Computed values

gaseous BClI2⁻, doublet, anion of: chlorodiiodoborane
functional: ωB97X-D3(BJ)
mode 1 harmonic frequency (6 modes sorted low to high): 100 cm^-1
mode 2 harmonic frequency (6 modes sorted low to high): 147 cm^-1
mode 3 harmonic frequency (6 modes sorted low to high): 212 cm^-1
mode 4 harmonic frequency (6 modes sorted low to high): 373 cm^-1
mode 5 harmonic frequency (6 modes sorted low to high): 568 cm^-1
mode 6 harmonic frequency (6 modes sorted low to high): 719 cm^-1

Cl/Si(100)-(2×1) (1 ML, one Cl per dimer atom), C atom (in C4H10AlO; bonded to 3 H and C; one of 2 alike) of reacted AlMe2(OiPr) (split into C4H10AlClO (with Cl from the slab, with no bond to the surface) and CH3 (on Si)), coverage 0.85 per nm²
functional: r2SCAN ΔSCF on r2SCAN+rVV10 geometries
remark: its lab check passed, but had no case like this; other products may be lower
C 1s core-electron binding energy (CEBE) from the adsorbate-free substrate's vacuum level on a scale anchored to one measured line: 289.43 eV

isolated Co adatom at the A step of stepped Al(111) (square microfacet)
functional: r2SCAN+rVV10
remark: this method missed its lab check on metal adatoms; the adatom is metastable, as it's lower once it enters or rearranges the surface
adsorption energy at the step foot, relative to the free atom (negative = bound): -4.498 eV

OH-terminated amorphous SiO₂ (4.1 OH nm⁻²), reaction O-H* + Hf(OiPr)4 → O-Hf(OiPr)3* + iPrOH (Hf(OiPr)4 = tetraisopropoxohafnium) at a full inhibitor layer of bis(dimethylamino)dimethylsilane (bound by SiMe2(NMe2)2 + H* → SiC4H12N* + C2H7N; 2.1 per nm²), less one molecule per cell,, 1.45 nm² cell
functional: optB88-vdW//r2SCAN+rVV10
remark: not checked against measurements; an unconfirmed saddle; crowded by its periodic images; one patch of a glass that a learned potential made; the reference layer relaxed to a lower form; the slab has a lower form
activation barrier from the adsorbed state: 0.25 eV

β-Si3N4(0001) with 6.0 OH and 6.0 NH per nm², reaction O-H* + Ru(tmm)(CO)3 → O-Ru(CO)3(tmm·H)* (Ru(tmm)(CO)3 = tricarbonyl(trimethylenemethane)ruthenium), 1.50 nm² cell
functional: ωB97M-V//r2SCAN+rVV10
remark: not checked against measurements; the slab has a lower form
reaction energy to the adsorbed products, relative to the separated reactants: -0.66 eV

hydrogenated amorphous silicon carbide (SiC:H) with 42% H (modelled as Si40C44H60), reaction Si-Si + NH3 → Si-NH2 + H-Si of one molecule with one Si-Si bond, at one 2.47 Å bond picked for a low transition state, with the attacked Si bonded to 3 C and 1 Si, and the leaving Si to 3 C and 1 Si at angles of 101°, 110° and 119° to the bond
functional: rev-vdW-DF2 on r2SCAN+rVV10 geometries
remark: barely checked against measurements; the glass is a bond-switching model; probably about 0.2 eV too low, to judge by coupled cluster on molecules
energy of the activated complex relative to the free gas and the bare glass: 1.58 eV
barrier height from the molecule's lowest-energy configuration adjacent to the bond: 0.75 eV

Cu3Au-type Ir₃Zr
functional: PBEsol
unit cell dimension a: 3.9332 Å
measured: a = 3.943 Å (diffraction)

Hf₀.₂₅Zr₀.₇₅O₂:Ge (Pca2₁, Ge on 6.25% of cation sites), stress-free, one quasi-random Zr23Hf7Ge2O64 cell
functional: HSE06
ε_r^S (static, mean): 26.2
static k value along the long a-axis at fixed strain: 20.0
static relative permittivity ε_r along the b axis at constant strain: 29.3
static relative permittivity ε_r along the polar c-axis at constant strain: 29.2

a rearranged form of hydroxylated hexagonal La2O3(0001), with OH, after replacing 2.5 OH per nm² by Cl, 1.20 nm² cell
functional: HSE06//r2SCAN+rVV10
valence band edge of the top half of the slab, referenced to the vacuum level: -6.53 eV
vacuum-referenced CBM projected on the upper half of the slab: -1.32 eV

diffusion of O toward the bulk at the Al-terminated θ-CuAl₂(001) surface, 1.4 O atoms/nm², from its most stable site on the surface to that up to 2.15 Å deep
functional: r2SCAN+rVV10 on rescaled rev-vdW-DF2 geometries
remark: not checked against measurements
zero-point-exclusive overall barrier height: 2.02 eV

clean tungsten (110) surface, butyltrihydroxysilane adsorbed, 1.13 nm² cell
functional: r2SCAN+rVV10
remark: the adsorbed molecule has a nearly broken bond
E_ads of the molecule (negative = bound): -2.20 eV

the reaction CH2CHC* → CHCHC* + H* on Ir(211)
functional: harmonic transition-state theory on RPBE//rev-vdW-DF2
log10(k_f/s⁻¹) at 200 °C: 11.5
log10(k_f/s⁻¹) at 300 °C: 11.8
log10(k_f/s⁻¹) at 400 °C: 12.0
log10 of the reverse rate constant in s⁻¹ at 300 °C, per site at unit coverages: 5.9

unpassivated, adsorbate-free Ge(001) surface, 2×1, reaction SiH4(g) → SiH3* + H* (dissociative adsorption; SiH3 goes to the P atom and H to the Ge atom) at the two atoms of one dimer (bare Ge and bare P), 2.56 nm² cell
functional: HSE06-D3(BJ)//r2SCAN+rVV10
remark: not checked against measurements; its electronic state is in doubt
adsorption energy of the reactant before it reacts (negative values mean binding): -0.55 eV
reaction energy ΔE, separated reactants → product: -1.48 eV

pseudomorphic Mo overlayer on Au(110), 3 monolayers
functional: r2SCAN+rVV10
work function Φ: 4.19 eV
nearest-neighbor distance from the first layer to substrate Au: 2.91 Å
q_Bader per atom (first layer): 0.50 e
magnitude of the topmost atomic layer's Hirshfeld magnetic moment per atom (spin only): 0.00 Bohr magnetons
ε_d − E_F (top layer): -0.15 eV

Mo (Im-3m), in shear on (112) along [11-1], other stresses relaxed
functional: r²SCAN
strain energy at 1.4% shear strain: 1.3 meV/atom
strain energy at 3.5% shear strain: 8.1 meV/atom
strain energy at 7% shear strain: 32.0 meV/atom
strain energy at 10.5% shear strain: 69.4 meV/atom
strain energy at 14% shear strain: 116.9 meV/atom
strain energy at 17.5% shear strain: 171.1 meV/atom

scandium–yttrium neutral-atom pair in isolation, lowest electronic state found, spin-unrestricted
functional: scalar-relativistic MP2
remark: unlike r2SCAN's
number of unpaired electrons (n_α − n_β) at r = 0.8 Å: 0.00
number of unpaired electrons (n_α − n_β) at r = 1.6 Å: 0.00
number of unpaired electrons (n_α − n_β) at r = 2.2 Å: 0.00

polar orthorhombic HfO₂ (space group Pca2_1) with 6.25% of the cations replaced by La and 6.25% by Ta, stress-free, one quasi-random Hf28La2Ta2O64 cell, uniform polarization reversal with the polar and spacer layers swapping roles
functional: r²SCAN
remark: not checked against measurements
E_reversed − E_initial (dopants fixed in place): -3.3 meV per formula unit
switched charge density along c divided by two (P_s): 50.2 μC/cm2

amorphous InGaZnO_x (In/Ga/Zn molar ratio 3/1/2), O atom (bonded to 1 In and 2 Zn; to 1 In and 3 Zn without the defect; 1.45 Å from the defect) at interstitial H (charge +1; as a hydroxyl; nearest metals Zn at 2.3 Å, Zn at 2.4 Å, In at 2.6 Å, In at 2.6 Å and In at 2.8 Å)
functional: r²SCAN
remark: not checked against measurements; a learned potential made the glass; without the cell's charged background, about 0.2 eV higher per unit of positive charge; with the core hole its sign may differ
initial-state ΔBE(O 1s) vs. the O mean in the defect-free film: -0.01 eV
initial-state O 1s core-level shift (CLS) from the same atom's binding energy in the pristine structure: -0.28 eV

clean NiSi(010) (Pnma setting, b the shortest axis), F atom (bonded to Si of the surface) of reacted SiMe3F (split into C3H9Si (on Si) and F (on Si)), coverage 0.89 per nm²
functional: RPBE ΔSCF on r2SCAN+rVV10 geometries
remark: not checked against measurements; the thin slab distorts; the surface is metastable, as it has a lower form; other products may be lower
core-level F 1s binding-energy shift (relative to F bonded to Si in gaseous SiMe3F, after adding the adsorbate-free surface's work function): -2.12 eV

the gas-phase dissociative ionization e⁻ + ZrF2Cl2 → ZrFCl2⁺ + F + 2 e⁻
functional: ωB97M-V//ωB97X-D3(BJ)
remark: not checked against measurements
thermochemical threshold E_th(0 K): 14.45 eV

GeClI → GeCl + I (gas phase)
functional: r2SCAN-D4//ωB97X-D3(BJ)
remark: not checked against measurements
bond strength (BDE, 0 K): 2.83 eV

overall ALD reaction RuO₄(g) + 4 CH₃CH₂OH(g) → Ru(s) + 4 CH₃CHO(g) + 4 H₂O(g)
functional: ωB97M-V with measured sublimation enthalpies
remark: this method missed its lab check
reaction enthalpy at 298 K: -6.72 eV

bare TiN(100), tetrakis(dimethylamido)hafnium adsorbed, 1.16 nm² cell
functional: r2SCAN+rVV10
remark: not checked against measurements
E_ads of the molecule (negative = bound): -3.03 eV

calcium–molybdenum neutral-atom pair in isolation, lowest electronic state found, relative to the separate atoms
functional: scalar-relativistic LDA
remark: not checked against measurements
interatomic potential energy U(r) at r = 0.6 Å: 848.1 eV
interatomic potential energy U(r) at r = 0.7 Å: 511.2 eV
interatomic potential energy U(r) at r = 0.8 Å: 306.0 eV
interatomic potential energy U(r) at r = 0.9 Å: 184.8 eV
interatomic potential energy U(r) at r = 1 Å: 116.2 eV
interatomic potential energy U(r) at r = 1.1 Å: 73.74 eV

O-site vacancy at the (010)-plane 180° domain wall in Pca2₁ orthorhombic Hf₀.₅Zr₀.₅O₂, with the tetragonal pattern kept and the polar layers in register, cations ordered in planes that alternate along c, charge 0, defect at (0.25, 0.25, 0.25) of the non-polar parent's cell, 4-fold O site, one defect per 53 Å² of wall, wall moving with oxygen staying in its cation tetrahedron
functional: r2SCAN+rVV10
remark: not checked against measurements
energy barrier for the domain wall to step through the defect in the easier direction: 0.096 eV
E_b (wall step through the defect, harder direction): 0.191 eV
overall migration barrier of the domain wall past the defect in the easier direction: 0.207 eV
largest overall uphill energy for the domain wall to get past the defect, harder of the two directions: 0.233 eV
domain-wall motion barrier without the defect, for the same wall area: 0.141 eV

α-GaN, gallium-on-nitrogen antisite defect, charge +1, spin 3/2, about C3v symmetry, nucleus: Ga with 3 N at 1.92 Å and 1 Ga at 2.34 Å, 2.34 Å from the atom with the most spin
functional: r2SCAN on HSE06 geometries
⁶⁹Ga quadrupole coupling constant: 36.1 MHz
atomic spin population (Voronoi partitioning): 0.176 electrons

D0a Cu₃Ti, r2SCAN structure, axes a < c < b
functional: r²SCAN
ρ₀λ product along a (constant mean free path approximation): 15.2 ×10⁻¹⁶ Ω m²
(ρ₀λ)_b, constant mean free path: 7.63 ×10⁻¹⁶ Ω m²
resistivity–mean free path product for transport along c, constant-λ approximation: 17.0 ×10⁻¹⁶ Ω m²
resistivity-mean free path product ρλ in the constant-λ approximation (from the orientationally averaged conductivity): 11.7 ×10⁻¹⁶ Ω m²

helium–bromine neutral-atom pair in isolation, lowest electronic state found, relative to the separate atoms
functional: scalar-relativistic LDA
remark: not checked against measurements
interatomic potential energy U(r) at r = 0.07 Å: 8451.5 eV
interatomic potential energy U(r) at r = 0.1 Å: 4950.9 eV
interatomic potential energy U(r) at r = 0.125 Å: 3447.1 eV
interatomic potential energy U(r) at r = 0.15 Å: 2503.8 eV
interatomic potential energy U(r) at r = 0.2 Å: 1431.5 eV
interatomic potential energy U(r) at r = 0.25 Å: 890.0 eV

free-standing Hf₀.₅Zr₀.₅O₂ slab (parent phase: polar orthorhombic Pca21, orientation: (011), cation layers: 8), polar axis c, Hf and Zr in alternate planes, with 3 NH3 taken up on each face per 37 Å² cell
functional: r2SCAN+rVV10
remark: not checked against measurements
energy of the parent bulk crystal relative to the bulk monoclinic (P21/c) phase: 38.7 meV per cation

SiH₃Cl adspecies on the Si termination of TaSi₂(10-12)
functional: rev-vdW-DF2
ΔE_ZPE,ads: -0.01 eV
Bader net charge Q_ads: -0.62 e
work function shift on adsorption at 1 adsorbate per 1.53 nm²: 0.05 eV
maximum harmonic vibrational wavenumber of the adsorbate: 2129 cm^-1

amorphous InGaZnO_x (In/Ga/Zn molar ratio 1/4/1), Ga atom (bonded to 6 O at 1.90 to 2.16 Å), defect-free, quenched sample 2
functional: HSE06 on r2SCAN geometries
remark: such values missed their lab check; a learned potential made the glass
⁷¹Ga quadrupole coupling C_Q (eQV_zz/h): -22.1 MHz

SiH₂OH* → SiHOH* + H* on the Si-terminated tetragonal WSi₂(112) surface
functional: harmonic transition-state theory on r2SCAN+rVV10//rev-vdW-DF2
remark: the same calculation in rev-vdW-DF2 missed its lab check on barriers
log10(k_f/s⁻¹) at 200 °C: 5.0
log10(k_f/s⁻¹) at 300 °C: 6.4
log10(k_f/s⁻¹) at 400 °C: 7.5
log10 of the reverse rate constant in s⁻¹ at 300 °C, per site at unit coverages: 3.2